Computed values

[r2SCAN+rVV10] Li2BaGeS4 (I-42m, No. 121): calculated direct band gap = 2.52 eV; vs experimental value: band gap = 3.66 eV (powder)
[rev-vdW-DF2] Y2Se3Br (Immm, No. 71): calculated direct band gap = 0.44 eV
[HSE06 hybrid DFT] ordered SrCd0.5Zn0.5O2 (P2_1/m, No. 11): calculated direct band gap = 2.88 eV, crystal density = 5.99 g cm⁻³, ΔE vs. competing phases = 6 meV/atom
[HSE06 hybrid DFT] Mg2PtTe2I4 (P-3m1): calculated direct band gap = 1.23 eV